FeCl2 in P4_2/mnm, tetragonal | DFT (PBE) (remark: not the ground state) | spin polarisation of the electronic states near the Fermi level: -100 % | largest local spin magnetic moment μ_spin: 3.490 μB [measured: FeCl2 (hexagonal, R-3m): ordered moment = 4.4 μB (for Fe, neutron diffraction)]
NaAgCuF4 in Pc | SevenNet-l3i5 (machine-learned potential) | mean atomic volume: 13.8 Å3/atom
ZrNbN2 in P4/mmm, tetragonal | PET-OMAD-S (machine-learned potential) | formation energy per atom: -1.56 eV atom⁻¹
diopside (MgCaSi2O6), uniaxially strained by +1.5% along [010] | DFT (PBE) | mean atomic volume: 11.5 Å3/atom [measured: unstrained MgCaSi2O6 (C2/c): volume = 10.97 Å³/atom (diffraction)]
WBaSb2 in I4/mmm, tetragonal | MACE-MPA-0 (machine-learned potential) | formation energy per atom: -0.12 eV atom⁻¹
ordered Si0.5Sn0.5ZrO4 in Amm2, orthorhombic | MACE-MPA-0 (machine-learned potential) | formation energy per atom: -2.68 eV atom⁻¹
Cu4Fe in R-3m, rhombohedral | optB88-vdW | density of states within about 0.2 eV of the Fermi energy: 0.507 states/eV per atom | spin polarisation of the electronic states near the Fermi level: -36.98 % | largest local spin magnetic moment μ_spin: 2.518 μB
ordered Si0.5Ge0.5 in R-3m, rhombohedral, (10-10) biaxial strain, ε = +1% | Tersoff (force field) | strain energy: 2.389 meV atom⁻¹ | half-trace of the in-plane stress tensor (compression negative): 1.775 GPa